{"formula": "Ni3Cu2Al", "sg": "C2/m", "xc": "PET-OMat-S (machine-learned potential)", "ΔE_f [eV atom⁻¹]": -0.2}
{"formula": "Co4CuRhAl2", "sg": "Cmmm", "xc": "GGA-PBEsol", "mean atomic volume [Å³/atom]": 11}
{"formula": "ScHfNi4Al2", "sg": "P-6m2", "xc": "r²SCAN", "mean atomic volume [Å³/atom]": 14}
{"formula": "NaCrTe2", "sg": "P-3m1", "xc": "PET-OMat-S (machine-learned potential)", "ΔE_f [eV atom⁻¹]": -0.5}
{"formula": "TiSn2S4Se2", "sg": "C2/m", "case": "on the lattice of ZrSn2S4Se2", "xc": "rev-vdW-DF2", "density of states within about 0.2 eV of the Fermi energy [states/eV per atom]": 0.227}
{"formula": "TaMo3SSe7", "sg": "Pm", "xc": "rev-vdW-DF2", "density of states within about 0.4 eV of the Fermi energy [states/eV per atom]": 0.345}
{"formula": "MgMoN2", "sg": "P63/mmc", "xc": "PET-OMat-S (machine-learned potential)", "mean atomic volume [Å³/atom]": 10, "lab value": "volume 9.68 Å³/atom (298 K, diffraction)"}
{"formula": "elemental sulfur", "sg": "P2_1/c", "case": "-3.6% biaxial strain in the (100) plane", "xc": "r2SCAN+D3(BJ)", "energy difference ΔE with respect to the unstrained lattice [meV per atom]": 4.419, "mean in-plane stress σ_∥ (positive = tensile) [GPa]": -0.785}
{"formula": "Al8N4AsP3", "sg": "Cm", "case": "+0.75% uniaxial strain along [010]", "xc": "HSE", "mean atomic volume [Å³/atom]": 15}
{"formula": "tetrafluorogermane", "sg": "C2/c", "case": "+2% biaxial strain in the (010) plane", "xc": "HSE06+BSE", "binding energy E_bind of the lowest momentum-direct exciton [eV]": 3.875, "E_X (lowest bright state) [eV]": 5.219, "BSE refractive index at 589 nm": 1.431}
{"formula": "VFeIrNi", "sg": "Pmmm", "case": "-1% biaxial strain in the (001) plane", "xc": "GGA-PBEsol", "remark": "doubtful", "mean atomic volume [Å³/atom]": 12}
{"formula": "BaSrRhSn", "sg": "R3m", "xc": "r²SCAN", "mean atomic volume [Å³/atom]": 40}
{"formula": "1T-vanadium(IV) sulfide", "case": "at 3 GPa", "xc": "HSE06+D3(BJ)", "density of states within about 0.2 eV of the Fermi energy [states/eV per atom]": 0.456}
{"formula": "TiFe2Cd", "sg": "P4/mmm", "xc": "r²SCAN", "remark": "doubtful", "mean atomic volume [Å³/atom]": 15}
{"formula": "KMnAs", "sg": "P4/nmm", "case": "at 4.5 GPa", "xc": "GGA-PBEsol", "elastic stiffness coefficient c13 [GPa]": 29.83, "elastic stiffness coefficient c33 [GPa]": 49.75, "elastic stiffness coefficient c44 [GPa]": 15.73, "highest spin moment of any atom [μB]": 1.596, "ν (Hill average)": 0.299, "longitudinal sound speed in the polycrystalline material [km s⁻¹]": 4.028}
{"formula": "β-moly disilicide", "case": "-0.8% biaxial strain in the (10-10) plane", "xc": "PET-OMat-S+D3(BJ) (machine-learned potential)", "energy difference ΔE with respect to the unstrained lattice [meV per atom]": 2.553, "mean in-plane stress σ_∥ (positive = tensile) [GPa]": -4.061}
{"formula": "Ba2GaNbO6", "sg": "Fm-3m", "xc": "HSE", "cell length a [angstrom]": 8.043, "crystal density [g cm⁻³]": 6.808, "average nearest-neighbor distance ⟨d_NN⟩ [angstrom]": 2.165}
{"formula": "Cu3NbTe4", "sg": "I-42m", "xc": "DFT-LDA", "calculated E_g [eV]": 0.0}
{"formula": "Sc4SSeTe4", "sg": "R3m", "xc": "r2SCAN+rVV10", "mean atomic volume [Å³/atom]": 27}
{"formula": "Cs2La2Bi2S", "sg": "I4/mmm", "xc": "HSE", "calculated E_g [eV]": 0.0}
{"formula": "CaCrCoC2", "sg": "I-4m2", "case": "spins parallel", "xc": "TM", "remark": "doubtful", "highest spin moment of any atom [μB]": 0.790}
{"formula": "In3PAs2", "sg": "Imm2", "xc": "GGA-PBEsol", "mean atomic volume [Å³/atom]": 27}
{"formula": "LaZn2GaAl", "sg": "Imm2", "xc": "MACE-MPA-0 (machine-learned potential)", "min. optical phonon freq. at Γ (imag. as negative) [cm^-1]": 67.11}
{"formula": "TiRu5CoAl5", "sg": "I-4m2", "xc": "GGA-PBEsol", "ΔE_f [eV atom⁻¹]": -0.7}